Calculations on Ti8C4N3 (No. 12) with DFT (r2SCAN) yield a cell volume per atom of 10 A^3/atom.
Calculations on the Ca-Pt-Ga compound Ca3Pt2Ga2 (No. 57) with DFT (r2SCAN) yield a cell volume per atom of 22 A^3/atom.
Calculations on SnGeO2 (P4mm) with DFT (r2SCAN) yield a cell volume per atom of 16 A^3/atom.
Calculations on the Sm-Ga compound Sm9Ga4 (No. 87) with DFT (r2SCAN) yield a cell volume per atom of 28 A^3/atom. Experimentally, it has a volume of 27.86 Å³/atom (diffraction).
With DFT (r2SCAN), we obtain for HoAlB4 (Cmmm) a cell volume per atom of 10 A^3/atom.
Calculations on α-quartz SiO2 with hybrid DFT (HSE06) yield a cell volume per atom of 13 A^3/atom. In the lab, it shows a volume of 12.58 Å³/atom (298 K, diffraction).
Calculations on SbPO4 (No. 141) with DFT (r2SCAN) yield a cell volume per atom of 13 A^3/atom.
Calculations on Zr2Si2AsSe (P4mm) with DFT (r2SCAN) yield a cell volume per atom of 18 A^3/atom.